formula	space group	system	functional	remark	calculated min. direct gap [eV]	observed
Y3AlO6	Cm	(010) surface, 5.2 Å film	revPBE	-	3.078	-
guanajuatite (Bi2Se3)	-	(001) surface, slab thickness = 5.7 Å	HSE06@PBE	-	1.437	bulk Bi2Se3 (tetradymite, R-3m): band gap = 0.27 eV (298 K)
In3P2Sb	Imm2	(100) surface, 8.7 Å film	hybrid DFT (HSE06)	-	1.712	-
(11-20)-oriented ordered In0.4Ga0.6P surface	R3m, No. 160	slab thickness = 4.0 Å	rSCAN	-	2.239	In0.4Ga0.6P (alloy, F-43m): optical gap = 1.85 eV (continuous film 3-3.5 nm thick on GaP(111), made by In ion implantation and annealing, optical absorption edge extrapolation)
Hg3O2Cl2	P21/c	(001) surface, 9.6 Å film	DFT (PBE)	doubtful: the cells may differ in a second way, such as a distortion that only some of them made, so their differences needn't come from the stated change	1.851	-
rock-salt BaSe	-	-	DFT-LDA	-	2.067	smallest direct gap = 3.66 eV (NaCl type, single crystal, 2 K, direct gap at X point)
CdZnSe2	P3m1	(11-20) surface, 6.3 Å film	DFT (PBE)	-	1.871	bulk CdZnSe2 (alloy, F-43m): band gap = 2.1 eV (experimental value quoted from Adachi's 2009 compilation)
Al3As3GaSb	Cm, No. 8	-	DFT (PBEsol)	-	1.036	-
ClCu	-	thin (110)-oriented layer, around 9 angstroms thick, outermost chlorine swapped out for bromine	hybrid DFT (HSE06)	-	2.561	-
ordered W0.25Mo0.75O3	Cm, No. 8	-	HSE06@PBE	-	4.079	-
(100)-oriented ordered Si0.5Ge0.5 surface	Pmma, No. 51	H-capped slab of thickness 3.9 Å	HSEsol	-	2.856	-
(10-11)-oriented AlGaO3 surface	R-3, No. 148	slab thickness = 8.1 Å	HSE06@PBE	-	4.631	AlGaO3 (alloy, R-3c): band gap = 6.45 eV (film, XPS energy-loss onset)
PbS2Sn	Amm2, No. 38	-	HSE06@PBE	doubtful	1.782	-
InGaAlN3	P3m1	-	HSE06@PBE	-	1.943	-
(11-20)-oriented AsGaInN surface	P3m1, No. 156	slab thickness = 5.3 Å	DFT-LDA	doubtful: the gap is so narrow that the bands may be crossed or inverted	0.670	-
CdMgSSe	R3m	(11-20) surface, 4.2 Å film	DFT-LDA	-	2.575	-
galena (PbS)	Fm-3m, No. 225	(110) surface, slab thickness = 12.5 Å	PW91	-	1.056	bulk PbS (rocksalt, Fm-3m): smallest direct gap = 0.41 eV (300 K, direct)
AlCu3In2O6	-	thin (100)-oriented layer, around 14 Å in thickness, indices relative to the ordered structure's axes	hybrid DFT (HSE06)	-	1.558	-
(11-20)-oriented AlGaNP surface	P3m1, No. 156	slab thickness = 8.6 Å	WC	-	1.090	-
CuGaSSe	Cc	-	DFT (PBE)	-	0.480	CuGaSSe (I-42d): band gap = 2.08 eV (experimental value quoted from Samanta)
(100)-oriented B2Te5 surface	I4/m, No. 87	slab thickness = 11.5 Å	DFT (r2SCAN)	-	0.870	-
B2NP	-	thin (11-20)-oriented layer, around 7 Å in thickness, indices relative to the ordered structure's axes	HSE06@PBE	-	1.749	-
(11-20)-oriented AsCdCs4P surface	R3m, No. 160	slab thickness = 15.5 Å	HSE06@PBE	-	1.020	-
(10-10)-oriented GaN3Sc2 surface	P-3m1, No. 164	slab thickness = 10.9 Å	hybrid DFT (HSE06)	-	2.133	-